DFT results

Q: What does PET-OMAD-S (machine-learned potential) give for CuAu-type In0.5Ga0.5As?
A: The atomic volume is 25.4 Å³ per atom.

Q: What does GGA-PBEsol give for a (110) film of SrTe (about 9 Å thick, with Pb for the outermost Sr)?
A: The valence band maximum below the vacuum level is 5.08 eV.

Task: estimate the GGA-PBE result for Ga3Al2P5 [Cm].
Answer: a-axis lattice constant 6.743 Å, lattice parameter b 3.893 Å and c lattice constant 16.05 Å

Task: estimate the GGA-PBE result for the (11-20) surface of CuPt-ordered GaP0.5As0.5 (8.0 Å film).
Answer: average distance from each atom to its closest neighbor 2.390 Å, film thickness measured between the outermost atomic centers 6.657 Å and closest atom–atom distance 2.353 Å

Q: What does HSE06@PBE give for a Cd(In) center (6-fold site) in InGaS3 [Cm, monoclinic] (16.7% Cd)?
A: The computed largest energy gap near the Fermi level is 1.235 eV, the computed E_LUMO − E_HOMO is 1.235 eV, the net spin magnetization integrated over the cell is 1 μB and the largest on-site spin moment is 0.279 μB.
Experimentally, undoped InGaS3 (P61) has a band gap of 2.73 eV (imaging spectroscopic ellipsometry).

Task: estimate the r2SCAN+D3(BJ) result for a sheet of VSnS4 [C2/m, monoclinic] (1 layer).
Answer: electronic density of states near the Fermi level (within about 0.2 eV) 0.201 states/eV per atom, spin polarisation in the vicinity of the Fermi level 93.38 % and largest on-site spin moment 1.062 μB

Task: estimate the GGA-PBE result for hexagonal lanthanum bromide (remark: doubtful: it includes the strain energy of another functional's geometry).
Answer: ΔE_f -2.12 eV per atom
As measured, it has a formation enthalpy of -904.3 kJ/mol (298.15 K, quoted from Cordfunke and Konings' critical assessment).

Task: estimate the GGA-PBE result for ordered In0.5Ga0.5N [P-4m2, tetragonal].
Answer: bulk modulus B 142 GPa